## CoPd (space group C2/m, No. 12), biaxial ε<sub>∥</sub> = +1%, (100) plane
PBE results
atomic volume: 13.5 A^3/atom

## tetragonal GeO<sub>2</sub>, +1.5% uniaxial strain parallel to [110]
PBE results
atomic volume: 9.9 A^3/atom
lab value: unstrained GeO2 (P42/mnm): volume 9.26 Å³/atom (diffraction)

## BiNaO<sub>2</sub> (space group R-3m, No. 166), biaxial ε<sub>∥</sub> = +4.5%, (10-10) plane
SevenNet-0+D3(BJ) (machine-learned potential) results
atomic volume: 15.9 A^3/atom
lab value: unstrained BiNaO2 (C2/c): volume 15.60 Å³/atom (diffraction)

## AgBiO<sub>2</sub> (space group P6<sub>3</sub>/mmc, No. 194)
MACE-MPA-0 (machine-learned potential) results
atomic volume: 18.9 A^3/atom

## Cu2InGaO4 (space group P-3m1), +1.2% biaxial strain in the (0001) plane
PBE results
atomic volume: 13.1 A^3/atom

## Ti2NbCo9 (space group Cmmm), +2.4% uniaxial strain along [100]
PET-MAD-S 1.6 (machine-learned potential) results
atomic volume: 11.4 A^3/atom

## Si<sub>6</sub>Sn (space group R3m, No. 160)
PBE results
atomic volume: 22.4 A^3/atom

## AlN<sub>2</sub>Sc (space group Pna2<sub>1</sub>, No. 33)
r²SCAN results
atomic volume: 12.1 A^3/atom

## CuPt-ordered AsGa<sub>2</sub>Sb
SevenNet-l3i5 (machine-learned potential) results
atomic volume: 26.5 A^3/atom

## HfS<sub>2</sub>Se<sub>2</sub>Sn (space group P2/m, No. 10), biaxial ε<sub>∥</sub> = -1.5%, (100) plane
PET-OMat-S+D3(BJ) (machine-learned potential) results
atomic volume: 23.2 A^3/atom

## hexagonal close-packed Re
EAM (force field) results
atomic volume: 14.7 A^3/atom
lab value: volume 14.71 Å³/atom (diffraction)

## Mg7La (space group P4/mmm)
r²SCAN results
atomic volume: 25.0 A^3/atom